Calculated properties

Compound  Space group  Case  Method  Remark  Result  lab value
Pt$_5$NiAg$_4$  P4/mmm  -  SCAN  -  calculated VBM–CBM gap 0.0 eV  -
IrGe$_4$  P3$_1$21  -1% uniaxial deformation along [11$\bar{2}$0]  PBEsol  -  volume 17 A^3/atom  -
Mg$_2$LaTaO$_6$  R$\bar{3}$  P = 5 GPa  DD-RSH-CAM  -  onset of the high-absorption region (α ≥ 10/μm) 7.274 eV; R(589 nm) 9.275 %; real refractive index (589 nm) 1.876; 589 nm extinction coefficient 0.000; real refractive index (193 nm) 2.273; 193 nm extinction coefficient 0.000  -
Sc$_4$BAs$_2$  I4/mmm  -  PET-OMAD-S (machine-learned potential)  -  elastic constant C$_{44}$ 36.45 GPa; ν$_H$ 0.245; longitudinal sound velocity v$_l$ (polycrystalline) 5.976 km s⁻¹; speed of sound (shear waves, polycrystal) 3.471 km s⁻¹; θ$_D$ from elastic constants 429.4 K  -
Ni$_3$GeS$_4$  Amm2  -  PBEsol+DMFT  -  calculated VBM–CBM gap 0.0 eV  -
Ge$_2$Si$_2$C  Imm2  -  TM  doubtful: it includes the strain energy of another functional's geometry  E$_f$ 0.4 eV atom⁻¹  -
monoclinic Lu6TeSSe  Cm  -  r2SCAN  -  DOS within ~0.2 eV of E$_F$ 0.649 states/eV per atom  -
FeCo$_6$Pd  Pmm2  -  HSE06  -  total magnetic moment per atom 1.9 μ_B/atom  -
MgZn$_2$HgTe$_4$  I$\bar{4}$  -  PBEsol  -  E$_f$ -0.4 eV atom⁻¹  -
PbBF$_5$  Pmn2$_1$  -  SevenNet-0 (machine-learned potential)  -  lowest zone-center optical phonon frequency (negative if imaginary) -58.77 1/cm  -
K$_2$TiBr$_4$I$_2$  C2/m  P = 6 GPa  HSE06  -  volume 28 A^3/atom  -
Nb$_3$Ru  Pm$\bar{3}$n  -0.5% uniaxial deformation along [111]  SG4  -  DOS within ~0.2 eV of E$_F$ 0.716 states/eV per atom  -
calcium fluoride  Fm$\bar{3}$m  (110) biaxial strain, ε = -1.5%  HSE06  -  conduction-band effective mass 0.55 m₀  -
yttrium antimonide  P4/mmm  -  PBEsol  without LO-TO splitting  highest Γ-point phonon frequency 116 1/cm  -
UIr$_2$Si$_2$  I4/mmm  -  HISS  -  total magnetic moment per atom 0.0 μ_B/atom  -
RbAuI4O12  C2  -  PBEsol  -  E$_f$ -0.6 eV atom⁻¹  -
LuSe$_5$  Cmcm  -  vdW-DF-C09  -  DOS within ~0.4 eV of E$_F$ 0.497 states/eV per atom  -
tin ditelluride  I4/mcm  -  LDA  -  E$_f$ -0.1 eV atom⁻¹  -
W$_2$Ru$_5$Al  Amm2  -  r2SCAN  -  incompressibility 299 GPa  -
SbBTe  R-3m  -  LDA  -  volume 20 A^3/atom  -
TiGeO$_4$  I4$_1$/amd  -  SCAN+rVV10  doubtful  harmonic average of the effective mass of holes over crystal directions 1.376 m₀  -
UPt2In  Fm-3m  -  PBEsol  not the ground state  incompressibility 162 GPa  -
iron monoboride  Pnma  spin polarisation off  PBEsol  -  volume 8 A^3/atom  FeB (Pnma): volume = 8.23 Å³/atom (300 K, diffraction)
delafossite PdCoO$_2$  -  -  PBEsol+DMFT  -  largest lasting magnetic moment of any d shell in the paramagnetic regime 0.068 μB; largest instantaneous d-shell magnetic moment 1.034 μB; quasiparticle mass renormalisation 1.229  -